Within r2SCAN+rVV10, from the Fermi surface, Ta2Te in P4/nmm is found to have a mean plasma frequency of 2.34 eV.
Within HSE06, changed by as much as spin-orbit coupling changes PBE's, I6PbTe in R3 (gap: HSE06, wavelength: 589, thickness: 500) is found to have a calculated band gap with spin-orbit coupling of 1.73 eV.
scandium orthotantalate (ScTaO4) in Pnc2 was studied in r2SCAN meta-GGA, where its density equals 6.89 g/cm³, its energy above competing phases equals 17 meV/atom and its cohesive energy equals 7.36 eV/atom.
Within G0W0 from r2SCAN (with r2SCAN's spin-orbit coupling added), GeHg2O4 in Fddd is found to have a calculated least direct gap by G0W0 with spin-orbit coupling of 2.76 eV and a calculated excess of the least direct gap over the band gap by G0W0 with spin-orbit coupling of 0.10 eV.
Al2LiNaTe4 in I-4 was studied in r2SCAN+rVV10, where its volume equals 31.8 Å³ per atom.
Within r2SCAN meta-GGA, Na2O4SiTl2 in I-42m is found to have an energy of formation of -1.84 eV per atom.
Within r2SCAN+rVV10 with independent particles and HSE06's gap, at long wavelengths, Hg3ZrTe2Br6 in R-3m is found to have a long-wave birefringence by independent particles of 0.010 and a long-wave refractive index by independent particles of 2.32.
Within r2SCAN meta-GGA, lithium tetrachlorogallate (LiGaCl4) in I-4 is found to have a density of 2.24 g/cm³, an energy above competing phases of -45 meV/atom and a cohesive energy of 3.21 eV/atom.
Within r2SCAN meta-GGA, AlB4Sc in Pbam is found to have a share of sunlight that a flat surface absorbs of 46 %, a plasmonic quality −ε1/ε2 at 555 nm of 0.00, a reflectance at 555 nm of 45 %, a transmittance of daylight through a film 10 nm thick of 38 %, a contrast of the reflectance between polarisations at 555 nm of 21 points and a ratio of the second-greatest to the greatest of the three principal plasma energies of 0.61.
ScSiCl in P4/nmm was studied in r2SCAN meta-GGA, where its net moment equals 0.00 μB per atom.
lithium tetrahydridoborate (LiBH4) in Cc was studied in BSE on r2SCAN, where its linear dichroism of the Li K edge equals 16.140 Mb and its depth of the Li K edge's first peak under the conduction band by the Bethe-Salpeter equation equals 2.1 eV.
Within HSE06 hybrid DFT, caesium tin chloride (CsSnCl3) in R-3c is found to have a calculated least direct gap of 1.39 eV. In experiments on CsSnCl3 (cubic perovskite, Pm-3m), the band gap is 2.83 eV (powder, 300 K, UV-visible diffuse reflectance).
rock-salt thallium monobromide was studied in r2SCAN meta-GGA, where its electronic permittivity equals 4.72. Experimentally, TlBr (Pm-3m) has an electronic permittivity of 5.34 (290 K).
Cl4PdTl2 in P4/mmm was studied in r2SCAN meta-GGA (remark: without LO-TO splitting), where its top optical phonon equals 314 cm⁻¹. In the lab, it shows a highest zone-centre phonon of 325.5 cm⁻¹ (powder, far-infrared absorption).
delafossite CuTaN2 in R-3m was studied in DFT (PBE), where its volume equals 12.6 Å³ per atom. Experimentally, it has a volume of 12.38 Å³/atom (293 K, diffraction).
Within r2SCAN meta-GGA, AgPSb3Sn5 in R3m (wavelength: 633, thickness: 10) is found to have a mean absorption of a small sphere in water from 400 to 700 nm of 6.7 μm² per μm³, a mean absorption of a small sphere in water from 700 to 1350 nm of 2.0 μm² per μm³ and a mean ε2 of the transitions between bands from 800 to 2500 nm of 87.8.
Ge2O7Rb2Si2 in R-3m was studied in r2SCAN+rVV10, where its calculated band gap equals 4.18 eV.
Pd5HgAs in P4/mmm was studied in phonons alone in r2SCAN, at 300 K, where its mean free path of electrons at 300 K in r2SCAN equals 16.0 nm.
Within r2SCAN meta-GGA, Nd4Ti4O9Se5 in P4/mmm is found to have an electronic permittivity of 7.42, a lowest optical vibration of -76 cm⁻¹, a highest vibration at Γ, with the longitudinal shift of 1016 cm⁻¹, a largest principal refractive index of 2.92 and a largest principal Born charge of Ti of 9.70 e.
Within r2SCAN meta-GGA, CdPt3 in Cmmm is found to have an energy of formation of -0.24 eV per atom.
C2N3ScTe in Pmma was studied in r2SCAN+rVV10, where its volume equals 20.2 Å³ per atom.
AlCuLi in Imma was studied in r2SCAN meta-GGA, where its volume equals 14.8 Å³ per atom.
NaCdP in Pnma was studied in r2SCAN, averaged at 300 K, where its mean hole mass equals 0.61 mₑ.
Within r2SCAN meta-GGA, ZnBeGe2O6 in C222 is found to have a calculated band gap of 3.73 eV.
Within r2SCAN+rVV10, zirconium(I) chloride (ZrCl) in P-3m1 is found to have an energy of formation of -1.51 eV per atom. Experiment gives ZrCl (R-3m) a formation enthalpy of -63 kcal/mol (single crystal, 298.15 K).
Within r2SCAN+U+rVV10 fit to orders, manganous bromide (MnBr2) in Fd-3m (transition: Néel) is found to have a Curie-Weiss temperature by the fit to orders of 3 K. As measured, MnBr2 (P-3m1) has a Curie-Weiss temperature of -2 K (fit 70-180 K).
Within r2SCAN meta-GGA, Hg2O12Sr2U3 in P-3m1 is found to have a volume of 14.6 Å³ per atom.
Within r2SCAN meta-GGA, CdGaLi in P-6m2 is found to have a density of 5.62 g/cm³, a cohesive energy of 2.02 eV/atom and a states at Fermi level of 0.233 per eV per atom.
NbRbS3 in P63mc was studied in HSE06 hybrid DFT, where its calculated band gap equals 0.88 eV.
Within r2SCAN meta-GGA, Rb3LuGe3O9 in Cmcm is found to have a calculated least direct gap of 3.73 eV.
Within r2SCAN meta-GGA, KO6W2 in P4/mmm is found to have a volume of 12.8 Å³ per atom.
Within r2SCAN+rVV10, potassium tetrafluoroaurate(III) (KAuF4) in I4/mcm is found to have a density of 5.25 g/cm³, an energy above competing phases of -117 meV/atom and a cohesive energy of 3.35 eV/atom. Experimentally, it has a density of 5.07 g/cm³ (KBrF4 type, powder, X-ray density).